Computed values

Task: estimate the HSE06 result for Ag4Au [I4/m].
Answer: enthalpy of formation -0.04 eV atom⁻¹

Q: What does r2SCAN give for PbW3 [Pm-3n] (using the W3Ge cell parameters)?
A: The DOS within ~0.2 eV of EF is 0.485 states/eV per atom, the Hill shear modulus is 147.0 GPa, the Hill Young's modulus EH is 393.9 GPa, the single-crystal elastic constant C11 is 706.3 GPa, the single-crystal elastic constant C12 is 260.5 GPa and the single-crystal elastic constant C44 is 110.6 GPa.

Task: estimate the GW (G0W0@PBE) result for MoV2O8 [Cmm2].
Answer: energy at which optical absorption first reaches 10 per micrometre 3.488 eV, 589 nm reflectivity 19.04 %, refractive index at 589 nm 2.548, 589 nm extinction coefficient 0.000, refractive index at 193 nm 1.736 and 193 nm extinction coefficient 1.326

Q: What does LDA give for RbK2Cu3P2 [R-3m]?
A: The electron effective mass is 0.41 m_0.

Task: estimate the MACE-MPA-0 (machine-learned potential) result for Sn9Si2C [P3m1] (remark: without LO-TO splitting).
Answer: ω_max(Γ) 435 1/cm

Task: estimate the PBEsol+SOC result for Ca2RhZnO6 [C2/m] (at 10 GPa).
Answer: net magnetic moment μ 0.24 Bohr magnetons per atom

Q: What does mBEEF give for CSe2 [P-3m1] (remark: doubtful: it includes the strain energy of another functional's geometry)?
A: The enthalpy of formation is 1.60 eV atom⁻¹.

Task: estimate the rVV10 result for V2SnHf2Se10 [P-3m1].
Answer: average volume per atom 24.3 Å3/atom

Task: estimate the TM result for C10H18 [P2_1/c] (P = 1.5 GPa).
Answer: harmonic average of the effective mass of holes over crystal directions 2.256 m_0

Q: What does MS1 give for thortveitite-type Y2Si2O7?
A: The theoretical lowest direct band-gap energy E_dir is 5.452 eV.

Q: What does HSE06 give for AlNiTlF6 [P312] ((0001)-plane biaxial strain: +1.2%)?
A: The average volume per atom is 16.0 Å3/atom.

Q: What does r²SCAN-L give for CoB [Pnma] (+1.5% shear deformation between [100] and [010])?
A: The theoretical band-gap energy is 0.00 eV.
In experiments on unstrained CoB (Pnma), the band gap is 0 eV (a metal, no gap).

Task: estimate the evGW0@r²SCAN result for ZrPtS3Se [Pm].
Answer: theoretical band-gap energy 1.71 eV

Q: What does AM05 give for CuRuCaSi2 [F222] (ordered variant in I-4m2)?
A: The DOS within ~0.4 eV of EF is 0.547 states/eV per atom.

Task: estimate the r²SCAN+rVV10 result for CuRu2Co [P4/mmm] (remark: doubtful).
Answer: enthalpy of formation 0.31 eV atom⁻¹

Q: What does rev-vdW-DF2 give for In2HfCl6 [P-3m1]?
A: The theoretical band-gap energy is 3.05 eV.

Task: estimate the HSE06+BSE result for La2MgSiO6 [R-3] ((0001)-plane biaxial strain: -1.2%).
Answer: n_BSE(589 nm) 2.140

Q: What does vdW-DF2 give for NbAlBa2O6 [Fm-3m] (remark: doubtful)?
A: The electron effective mass is 1.38 m_0.

Q: What does r2SCAN give for Al4Cu2MoNb [C222]?
A: The DOS within ~0.4 eV of EF is 0.576 states/eV per atom and the relative energy E_rel (reference: P-4m2 ordering) is -3.246 meV atom⁻¹.

Q: What does PBEsol give for Cr2CuS4 [I4_1/amd] ((001)-plane biaxial strain: +2%)?
A: The average volume per atom is 16.5 Å3/atom.
In the lab, unstrained Cr2CuS4 (Fd-3m) shows a volume of 16.91 Å³/atom (diffraction).

Q: What does r2SCAN give for NiPt2Zr3Si3 [P3m1] (using the Ti3Pt2NiSi3 cell parameters)?
A: The mean nearest-neighbour distance is 2.454 Å and the mean first-shell distance at the Zr site is 2.611 Å.

Task: estimate the r2SCAN result for Al6WTi [C2/m] (uniaxial strain ε = +1% along [100]).
Answer: DOS within ~0.2 eV of EF 0.192 states/eV per atom, strain energy 1.206 meV atom⁻¹ and tension-positive uniaxial stress 2.563 GPa

Q: What does r2SCAN give for Fe4GaAl5 [P4/mmm] (spins alternating (110) planes)?
A: The DOS within ~0.4 eV of EF is 0.515 states/eV per atom, the largest atomic spin magnetic moment is 2.190 μ_B and the energy relative to the ferromagnetically initialized state is -38.80 meV per Fe atom.

Task: estimate the CHGNet 0.3.0 (machine-learned potential) result for Mg3S2Te [P-3m1] (-3% uniaxial strain along [11-20], other dimensions held).
Answer: strain energy 5.426 meV atom⁻¹ and tension-positive uniaxial stress -2.862 GPa